We ran PET-OMat-S (machine-learned potential) on Ti3CN2 in C2/m and found that its Hill-averaged shear modulus GH is 178.1 GPa, its VRH Young's modulus is 433.3 GPa, its Poisson's ratio (Hill) is 0.216, its polycrystalline longitudinal sound velocity is 9.742 km/s, its transverse acoustic velocity vT in polycrystalline form is 5.861 km/s and its Debye temperature from elastic constants is 901.7 K.

When tin ruthenium arsenide (SnRuAs2) in R3m, #160 (under 2 GPa pressure) is calculated with PBEsol, the theoretical bandgap is 0.00 eV.

We ran PBEsol on TiTaCo3Al3 in R-3m and found that its volume per atom is 13.2 Å³ per atom.

We ran PBEsol on neodymium manganese silicide (NdMn2Si2) in I4/mmm, #139 and found that its volume per atom is 15.7 Å³ per atom. Experimentally, NdMn2Si2 (I4/mmm) has a volume of 16.80 Å³/atom (diffraction).